Simulation summary

ordered Sn0.5Ge0.5 [Pmma] by WC → D(E) averaged from about 0.4 eV below to about 0.4 eV above EF 0.135 states/eV per atom
NaHg2GaS4 [Ama2] by r²SCAN (remark: doubtful: it includes the strain energy of another functional's geometry) → ΔE relative to the I-42m configuration 37.03 meV per atom
Ag3F7Sn [R3m] by r²SCAN → volume 13.9 Å3/atom
InNbO4 [P2/c], +2% biaxial strain in the (001) plane by MGGAC → calculated lowest direct band-gap energy E_dir 4.058 eV
LaRhPtSi2 [P4/nmm] by HSE06 → ΔEf -1.29 eV atom⁻¹
Mo2S5Te3Zr2 [P3m1], on the lattice of Mo2W2S5Te3 by HISS → calculated energy gap 0.00 eV
Pd6CuAuIn2 [P-1], +0.8% biaxial strain in the (001) plane by HSEsol+SOC → D(E) averaged from about 0.4 eV below to about 0.4 eV above EF 0.286 states/eV per atom
C7H5N [Pc] by HISS → calculated lowest direct band-gap energy E_dir 4.995 eV, orientationally averaged effective hole mass (harmonic average) 5.445 m_0
AlMo5 [Cmmm], -1.5% biaxial strain in the (010) plane by HSE06 → volume 15.0 Å3/atom
MnRh2S4 [Fd-3m] by LDA (remark: doubtful: it includes the strain energy of another functional's geometry) → ΔEf -0.66 eV atom⁻¹
2H-CuGaO2 [P63/mmc] by PBEsol → calculated lowest direct band-gap energy E_dir 1.649 eV; vs experimental value: CuGaO2 (Pna21): optical gap 1.47 eV (at an unstated temperature, by diffuse reflectance, on a powder)
C14H16Cu2N8S4 [P-1] by MN15 → maximum local spin moment 0.497 Bohr magnetons